NbWSbP (No. 44)
functional: GGA-PBEsol
computed E_gap: 0.00 eV

Au2In2BiSb (No. 115), ε_biax = +2% in the (001) plane
functional: SCAN+rVV10
mean atomic volume: 25.2 Å3/atom

vacancy-ordered double perovskite Rb2SnBr6 (Fm-3m), +2.25% biaxial strain in the (001) plane
functional: r2SCAN meta-GGA
strain energy: 1.692 meV/atom
avg. in-plane stress (+ = tension): 0.351 GPa

TiAgInSn (No. 47)
functional: PET-OMAD-S (machine-learned potential)
E_form: -0.16 eV atom⁻¹

berndtite (SnS2) (No. 164), ε_biax = -4.5% in the (0001) plane
functional: rev-vdW-DF2
remark: doubtful: two programs disagree under rev-vdW-DF2
phonon thermal conductivity along the c-axis at 300 K: 1.891 W/(m K)
experiment: SnS2 (P-3m1): thermal conductivity 3.45 W/(m K) (nanostructure, 16 nm, in the basal plane, 295 K, microfabricated thermoelectric measurement platform)

LaAu2Ge2 (I4/mmm)
functional: MS2
remark: doubtful: it includes the strain energy of another functional's geometry
E_form: -0.67 eV atom⁻¹

SnBr2I2 (No. 15), at 1.5 GPa
functional: PBEsol+D3(BJ)
computed minimum vertical band gap: 1.553 eV

CoNbO3 (No. 148)
functional: GGA-PBEsol
remark: not the ground state
E_form: -1.83 eV atom⁻¹